Simulation summary

HSE06 gives BiCuS2 in R-3m a computed E_gap of 1.12 eV. Experimentally, BiCuS2 (Pnma) has a band gap of 1.65 eV (approximate value).
PBE0 predicts that BaPbBr3Cl in Pmc21 has a computed E_gap of 4.62 eV.
r2SCAN gives NaNbTeS in P63mc a computed E_gap of 0.65 eV.
HSE06 gives LiAl3CO3 in Cmc21 a computed E_gap of 4.35 eV.
HSE06 predicts that scheelite-type barium molybdate in I41/a has a computed E_gap of 5.73 eV. In the lab, BaMoO4 (I41/a) shows a band gap of 4.43 eV (Urbach fit of absorption edge).
HSE06 gives LiAu(OH)2 in Pccm a computed E_gap of 2.00 eV.
r²SCAN+rVV10 gives defect chalcopyrite mercury thiogallate a computed E_gap of 2.07 eV. In the lab, HgGa2S4 (I-4) shows a band gap of 2.84 eV (300 K, same data interpreted as direct gap, unpolarized, optical measurements).
r²SCAN+rVV10 predicts that SrBi2Po4 in R-3m has a computed E_gap of 0.31 eV.